DFT results

PBEsol gives Ba2YTaF12 (C222) (-2% uniaxial strain along [010]) (remark: doubtful: the differences between the cells may be largely numerical noise or rounding) an electron effective mass of 6.29 m_e. PBEsol gives Pt4BC (I4/mmm) a density of states within about 0.2 eV of the Fermi level of 0.312 states/eV per atom. GFN1-xTB (tight binding) gives rocksalt indium(III) phosphide a shear modulus (Hill average) of 51.13 GPa, a Young's modulus (Hill average) of 130.9 GPa and an energy relative to the wurtzite structure of -13.99 meV/atom. In the lab, InP (F-43m) shows a shear modulus of 34.3 GPa (isotropic average of measured elastic constants). In the lab, InP (zincblende, F-43m) shows a Young's modulus of 92 GPa (single crystal, 300 K, any direction within (111) plane, derived from measured elastic constants, ultrasound velocity). LDA predicts that cubic sodium tantalum oxide (No. 221) has a volume of 12 Å³/atom. In the lab, it shows a volume of 12.15 Å³/atom (diffraction). PBE+D3(BJ) predicts that Al3B5As8 (Pm) has a volume of 17 Å³/atom. PBE predicts that InGaAlP3 (No. 8) (under an applied pressure of 1 GPa) has a static dielectric constant of 12. SevenNet-0 (machine-learned potential) predicts that NbZrO4 (No. 115) has a volume of 11 Å³/atom. vdW-DF gives lead zirconium oxide (No. 38) (-3% biaxial strain parallel to (001)) an electron effective mass of 0.38 m_e.